DFT results

In$_2$Al$_3$P$_2$As$_3$ (space group No. 44) by HSE06 hybrid DFT -> formation energy -0.52 eV/atom
Hf$_4$Ta$_2$Al$_3$C$_3$ (space group No. 15), $\mathrm{V_{Hf}}^{×}$ defect (site 1 of 2), 24-atom cell, from the pure elements by HSE06 hybrid DFT (remark: doubtful: it includes the strain energy of another functional's geometry) -> defect formation energy 5.26 eV
VSn$_2$Se$_6$ (space group No. 148), isolated sheet, 2 layers by rev-vdW-DF2 -> WF 5.90 eV
potassium hexafluoroarsenate(V) (KAsF$_6$) (space group No. 12), (010) slab, 11.5 Å film by HSE06 hybrid DFT -> average nearest-neighbor distance 1.855 Å, film thickness (nucleus to nucleus) 10.37 Å, shortest interatomic distance d$_{min}$ 1.720 Å
InGa$_4$Bi (space group No. 191) by PBEsol+D3 (remark: doubtful) -> N(E) within ~0.2 eV of E$_F$ 0.342 states/eV per atom
Co5Pd3 (space group R3m), Cu substituting for Co (site 3 of 5), 5% Cu by GGA-PBEsol -> N(E) within ~0.4 eV of E$_F$ 1.114 states/eV per atom, spin polarization near the Fermi level -64.52 %, total magnetic moment per cell 36.94 μ_B, max. atomic spin moment m$_s$ 1.949 μ_B
Ir$_2$Ni (space group No. 62), (001) slab, 3.9 Å film by HSE06 hybrid DFT (remark: doubtful: it includes the strain energy of another functional's geometry) -> surface energy 1.90 J m⁻²
D019 WCo3 (space group P63/mmc), Ga substituting for Co, 5.56% Ga by SCAN+rVV10 -> N(E) within ~0.4 eV of E$_F$ 0.614 states/eV per atom, spin polarization near the Fermi level 10.15 %, total magnetic moment per cell 8.214 μ_B, max. atomic spin moment m$_s$ 0.856 μ_B
Ba$_3$NbFe$_2$O$_9$ (space group No. 164) by r2SCAN+rVV10 -> max. atomic spin moment m$_s$ 3.748 μ_B
Pt3Ni3Ge2Si4 (space group Pmm2), Ga substituting for Si (site 3 of 4), 1 in 16 by r2SCAN meta-GGA -> N(E) within ~0.4 eV of E$_F$ 0.249 states/eV per atom
Zn$_5$Se$_3$Te$_2$ (space group No. 160) by PET-OMat-S+D3(BJ) (machine-learned potential) -> atomic volume 24.8 Å^3/atom
CdHgS$_2$ (space group No. 122), (110) slab, 6.2 Å film by HISS -> computed min. direct gap 2.587 eV
thorium(IV) carbide (ThC), film with its surfaces parallel to the (001) planes, about 8 Å thick by v2-sregTM -> N(E) within ~0.2 eV of E$_F$ 0.404 states/eV per atom
Ca$_5$Ag (space group No. 123), (110) slab, 10.7 Å film by r2SCAN meta-GGA (remark: doubtful) -> N(E) within ~0.2 eV of E$_F$ 1.099 states/eV per atom
scheelite-type calcium molybdenum oxide (space group No. 88), $\mathrm{Ir_{Ca}}$ defect, 1 in 8 by DD-RSH-CAM -> computed largest spacing between adjacent energy levels near the Fermi level 4.435 eV, computed HOMO-LUMO gap 4.435 eV, total magnetic moment per cell 3 μ_B, max. atomic spin moment m$_s$ 2.405 μ_B; vs measured: undoped CaMoO4 (I41/a): band gap = 3.87 eV (powder, optical band gap)
Ga$_3$AlPAs$_3$ (space group No. 25), $\mathrm{P_{Al}}^{×}$ defect, 32-atom cell by mBEEF (remark: doubtful) -> computed largest spacing between adjacent energy levels near the Fermi level 0.414 eV
Sc$_3$Zr (space group No. 194), (0001) slab, 5.1 Å film by r2SCAN+D3(BJ)-ATM -> N(E) within ~0.2 eV of E$_F$ 1.730 states/eV per atom
PbBi$_3$Fe$_3$TiO$_{12}$ (space group No. 1), $\mathrm{V_{O}}^{×}$ defect (site 6 of 12), 40-atom cell by GGA-PBEsol (remark: not the ground state) -> total magnetic moment per cell 27.91 μ_B, max. atomic spin moment m$_s$ 3.600 μ_B
VNi (space group No. 62), $\mathrm{Nb_{V}}$ defect (10-fold site), 1 in 16 by r2SCAN+SOC -> N(E) within ~0.4 eV of E$_F$ 0.959 states/eV per atom
scandium monoselenide (ScSe) (space group No. 194) by r2SCAN meta-GGA -> N(E) within ~0.4 eV of E$_F$ 0.623 states/eV per atom
Sc2RuZn4 (space group P4/nmm), (100) surface, 6.7 Å film by r2SCAN+SOC (remark: doubtful: it includes the strain energy of another functional's geometry) -> surface energy 1.54 J m⁻²
potassium dichloroiodate(I) (KICl$_2$) (space group No. 15), $\mathrm{V_{Cl}}^{×}$ defect, 32-atom cell, from the pure elements by r2SCAN meta-GGA (remark: doubtful: it includes the strain energy of another functional's geometry) -> defect formation energy 1.69 eV
Ag8Cu (space group C2/m) by SevenNet-0 (machine-learned potential) -> atomic volume 17.4 Å^3/atom
Ag2In2S3Te (space group C2), As substituting for Te, 12.5% As by GGA-PBEsol (remark: doubtful: the moment doesn't fit the electron count, so bands are partly filled on this k-mesh) -> computed HOMO-LUMO gap 0.000 eV
Mg2NiSi (space group P63/mmc) by GGA-PBEsol -> elastic stiffness c33 106.1 GPa, elastic stiffness c44 57.04 GPa, ν$_H$ 0.217, polycrystalline P-wave velocity 6.733 km/s, S-wave velocity of the polycrystalline material 4.049 km/s, Debye temperature from elastic constants 535.2 K
LaRhSi (space group No. 198), (001) slab, 6.3 Å film by HSE06 hybrid DFT (remark: doubtful: it includes the strain energy of another functional's geometry) -> surface energy 1.39 J m⁻²
SnGe$_3$Se$_3$Te (space group No. 160), (11$\bar{2}$0) slab, 10.1 Å film by HSE06 hybrid DFT -> surface energy 0.25 J m⁻²
TaPd$_3$, film with its surfaces parallel to the (10$\bar{1}$0) planes, about 14 Å thick ({10-10} on the underlying hexagonal axes), with Au for the outermost Pd by HSEsol -> N(E) within ~0.2 eV of E$_F$ 0.444 states/eV per atom
Ti$_2$VMo$_5$N$_4$ (space group No. 25), $\mathrm{Ti_{Mo}}^{×}$ defect (site 1 of 5), 24-atom cell, from the pure elements by PET-MAD-S 1.6 (machine-learned potential) -> defect formation energy -1.85 eV
HfMn$_4$As$_2$ (space group No. 136), (100) slab, 3.5 Å film by HSE06 hybrid DFT -> computed VBM–CBM gap 0.00 eV
glaserite-type Rb$_3$NaRu$_2$O$_8$, $\mathrm{V_{O}}^{×}$ defect (2-fold site), 42-atom cell, from the pure elements by HSE06 hybrid DFT (remark: doubtful: it includes the strain energy of another functional's geometry) -> defect formation energy 1.66 eV
ScNi$_2$P$_2$ (space group No. 139), (100) slab, 7.4 Å film by vdW-DF -> WF 4.00 eV